We ran PBE on ScCdGe [P63mc] (remark: doubtful: it includes the strain energy of another functional's geometry) and found that its formation energy from the elements is -0.32 eV/atom.
When AlB2-type TiB₂ is calculated with r2SCAN, the atomic volume is 8.5 Å³/atom. Experiment gives it a volume of 8.59 Å³/atom (diffraction).
We ran LDA on Al₄As₃Sb [P3m1] (remark: doubtful: it includes the strain energy of another functional's geometry) and found that its formation energy from the elements is -0.36 eV/atom.
When cubic GaAs (pressure: 6 GPa) is calculated with PBE, the CBM effective mass is 0.04 m_e. As measured, GaAs (zinc blende, F-43m) at ambient pressure has an electron mass of 0.067 m_e (literature value).